First-principles data

| compound | space group | observed | method | formation energy per atom [eV per atom] |
|---|---|---|---|---|
| Sc2Sn3O9 | P6_3/mcm | - | r2SCAN meta-GGA | -2.24 |
| CrCo6Ga5 | Cmmm | - | r2SCAN meta-GGA | -0.14 |
| BaSiP2 | C2/c | - | r2SCAN meta-GGA | -0.88 |
| Zr3ZnO | Cmcm | - | DFT-LDA | -1.40 |
| BaAs2Se4 | P2_1/c | - | r2SCAN+rVV10 | -0.82 |
| olivine-type cadmium orthogermanate | - | - | r2SCAN+rVV10 | -1.60 |
| Mg2NCl | R-3m | - | HSE06 hybrid DFT | -1.23 |
| B2 TiRu | - | formation enthalpy -154 kJ/mol (calorimetry) | r2SCAN meta-GGA | -0.84 |
| La2O2Te | I4/mmm | - | r2SCAN+D4 | -3.34 |
| Sr2Sb | I4/mmm | - | r2SCAN+rVV10 | -1.05 |
| Cd8Zn3RhTe12 | P1 | - | r2SCAN+rVV10 | -0.43 |
| Bi2S | P-3m1 | - | r2SCAN+D4 | -0.21 |